Calculated properties

HfZrFeNi (Amm2); r2SCAN+rVV10; average volume per atom 16 Å3/atom
LaPrFe2Ge6 (Pmn21), SL with (m, n) = (2, 2); PET-OMat-S (machine-learned potential); average volume per atom 19 Å3/atom
Li2LaYCu4P4 (P-3m1), 2 + 2 superlattice; r²SCAN; average volume per atom 16 Å3/atom
SrPtSn2Ge (I4mm); r²SCAN; average volume per atom 24 Å3/atom
hexagonal V2N; HSE06; average volume per atom 10 Å3/atom
W8CoNi (P4/m), 1 + 1 superlattice; PBEsol; average volume per atom 15 Å3/atom
CdHgZn4Se2Te4 (C222), SL with (m, n) = (2, 2); HISS; average volume per atom 26 Å3/atom
ZrPt (Cmcm); SG4; average volume per atom 19 Å3/atom [measured: ZrPt (Pm-3m): volume 18.13 Å³/atom (diffraction)]